Calculated properties

Crystal  Space group  Case  Method  Remark  Computed E_gap [eV]  observed
CH8N4O4Se  No. 2  -  r2SCAN+D4  -  4.85  -
Ba2CdUO6  Fm-3m  -  HSE06  -  3.68  -
In7Te10  R32  -  r2SCANh  -  1.88  -
indium(II) telluride (InTe)  No. 225  -  PBEsol  -  0.00  InTe (I4/mcm): band gap 0.22 eV (polycrystal, optical absorption)
LiMn3O6  C2/m  -  r²SCAN  -  0.85  -
HfZrIr2Co2Tl2  P-4m2  -  HSE06  -  0.00  -
antifluorite magnesium methanide  -  -2.25% (001) biaxial strain  rSCAN  -  0.95  -
ZnSnO2  No. 74  -  HISS  -  2.51  -
Pb5SnS3Te3  P3m1  +2.4% uniaxial strain along [0001]  HSE06  -  0.68  -
Sc2NiC4  No. 72  -  BLYP  -  0.00  -
C2N2S3  No. 62  -  rVV10  doubtful: it relaxed to a cell whose proportions differ from the given one's by over 8%  2.16  -
C5H3ClN2O2  No. 1  -  CAM-B3LYP  -  6.63  -
orthorhombic plumbous chloride  -  strained +0.75% in shear between [010] and [100]  HSE06  -  4.86  PbCl2 (Pnma): band gap 4.86 eV (probably a direct gap, at an unstated temperature, from optical spectra, on microcrystals embedded in NaCl)
Mo3VSe3Te5  P3m1  at 6 GPa  PBEsol+DMFT  -  0.00  -
paramontroseite vanadium(IV) oxide  -  uniaxial strain ε = +2% along [001]  BEEF-vdW  -  0.00  unstrained VO2 (monoclinic): band gap 0.7 eV (semiconducting phase below 67 C)
Mn2Al  No. 139  +0.5% (110) biaxial strain  HSE06  -  0.00  -
ilmenite cadmium metastannate  No. 148  uniaxial strain ε = -2.4% along [1-100]  r²SCAN  -  1.83  unstrained CdSnO3 (ilmenite, R-3): band gap 3.07 eV
ordered GaAs0.4Sb0.6  No. 119  uniaxial strain ε = +1.6% along [110]  HSE06  -  0.68  -
SrAg2SiS3Se  No. 1  -  evGW@r2SCAN  -  1.91  -
cubic double perovskite barium gadolinium niobate  -  -  HSE06  -  4.49  -
ZrSi4C5  No. 160  -  GFN1-xTB (tight binding)  -  0.88  -
Fr2HfF6  P-3m1  -  r2SCAN0  -  10.11  -
Ni3Zn2Sn  No. 164  strained +2.4% in shear between [11-20] and [0001]  r²SCAN  -  0.00  -
chalcopyrite zinc silicon diarsenide  -  uniaxial strain ε = +2.4% along [001]  HSE06  -  1.92  unstrained ZnSiAs2 (chalcopyrite, I-42d): band gap 1.7 eV (300 K, direct)
BaGa2Se4  No. 66  +0.75% (010) biaxial strain  LDA  -  1.74  -
Ta2Ni5Pd5  No. 47  -  optB88-vdW  -  0.00  -
HfSn2Se6  C2/m  -  HSE12s  -  0.87  -
arsenic monoselenide (AsSe)  No. 14  uniaxial strain ε = -1% along [010]  SCAN0  -  2.58  unstrained AsSe (amorphous): optical gap 1.55 eV (298 K, photon energy where absorption coefficient is about 8 cm-1, optical transmission)
ordered Mg0.75Hg0.25S  No. 25  -  LDA  -  1.59  -
Zn6S2Te3Se  P1  at 1 GPa  r2SCANh  -  2.29  -
MgPb3Se2Te2  No. 35  -  r2SCAN0  -  1.74  -
Ca3LaSe4  No. 65  uniaxial strain ε = -2.25% along [010]  r2SCAN-L  -  0.00  -